With DFT (LDA), we obtain for MnI2 [P-3m1] (remark: not the ground state) a cell volume per atom of 31.1 Å³ per atom.

Calculations on a (110) film of AlAs (about 14 Å thick, with P for the outermost As) with DFT-r2SCAN yield an E_vac − E_CBM of 4.43 eV.

Calculations on rock-salt YN with DFT-PBE yield a lattice parameter a of 4.905 Å, a ρ of 5.794 g cm⁻³, a nearest-neighbor distance averaged over all atoms of 2.452 Å and a shortest interatomic distance of 2.452 Å. As measured, it has a = 4.88 Å (X-ray diffraction) and a density of 5.9 g/cm³ (cubic, theoretical (fully dense) density).

With DFT-r2SCAN, we obtain for a neutral In-on-P antisite defect (InP) (next to 3 Ga and 1 In) in ordered In0.5Ga0.5P [P3m1] (36-atom cell, μi = μi(pure element)) (remark: doubtful) a ΔEf of 2.71 eV.